Calculated properties

Crystal & Space group & System & Method & Remark & Result & lab value \\
\hline
orthorhombic TiCrO$_{2}$Br$_{2}$ & Pmm2 & using the TiCrO$_{2}$Cl$_{2}$ cell parameters & HSEsol & - & total magnetic moment per atom 0.67 μ_B/atom & - \\
CuPt-ordered Ga$_{2}$PAs & - & - & GW (G0W0 from PBE) & - & calculated min. direct gap 1.531 eV & GaP0.5As0.5 (alloy, F-43m): smallest direct gap 2.04 eV (polycrystal, 1e+17 carriers per cm³, 300 K, electroreflectance) \\
tetragonal TiVO$_{4}$ & I-4m2 & under an applied pressure of 12 GPa & MACE-MPA-0 (machine-learned potential) & - & V/N 10.9 Å3/atom & - \\
TiMo & Pm-3m & - & optB88-vdW & - & density of states within about 0.2 eV of the Fermi energy 1.753 states/eV per atom; average Fermi velocity 4.067 10⁵ m/s; ΔE relative to Cmmm 43.48 meV/atom & - \\
Ir4GeSi & P-6m2 & - & PET-OMat-S (machine-learned potential) & - & ΔH$_{f}$ -0.13 eV per atom & - \\
Nb3Ir & Pm-3n & +2.4% biaxial strain in the (001) plane & PET-OMAD-S (machine-learned potential) & - & elastic strain energy 22.36 meV/atom; average in-plane normal stress (+ tensile, − compressive) 8.657 GPa & - \\
CuPt-ordered GaAlAs$_{2}$ & R3m & uniaxial strain ∥ [1-100]: -3% & GFN1-xTB (tight binding) & - & V/N 22.5 Å3/atom & - \\
trigonal In$_{2}$Al$_{4}$As$_{4}$BiP & P3m1 & under an applied pressure of 3 GPa & r²SCAN & - & V/N 24.4 Å3/atom & - \\
InSc3Al2N6 & P3m1 & - & SevenNet-0 (machine-learned potential) & - & ΔH$_{f}$ -1.24 eV per atom & - \\
MoSSe & - & freestanding sheet & GGA-PBEsol & - & calculated bandgap energy 1.60 eV & - \\
wurtzite zinc(II) selenide & - & -2.4% (10-10) biaxial strain & PBEsol+D3 & without LO-TO splitting & ω$_{max}$(Γ) 246 cm⁻¹ & unstrained ZnSe (zinc blende, F-43m): highest zone-centre phonon 205 cm⁻¹ (powder, 300 K, Raman scattering) \\
monoclinic PtPdGe$_{2}$ & P2$_{1}$/m & - & PET-OMat-S (machine-learned potential) & - & V/N 16.8 Å3/atom & - \\
tetragonal Ga$_{4}$AlN$_{5}$ & I-4m2 & - & GGA-PBE & - & calculated bandgap energy 1.93 eV & Al0.2Ga0.8N (alloy, P63mc): optical gap 3.88 eV (film, 298 K, n-type, on sapphire, transmission cut-off near 320 nm, optical transmission) \\
orthorhombic PbSnO$_{2}$ & Pma2 & - & PBE0@PBE & - & calculated bandgap energy 2.98 eV & - \\
monoclinic In$_{4}$Ga$_{3}$As$_{3}$Sb$_{4}$ & Cm & under an applied pressure of 4.5 GPa & r²SCAN & - & longest In–X distance (X = first-shell neighbor) 2.766 Å; change in cell volume -6.967 % & - \\
monoclinic SnSi$_{3}$O$_{8}$ & C2/m & - & GGA-PBEsol & - & V/N 8.9 Å3/atom & - \\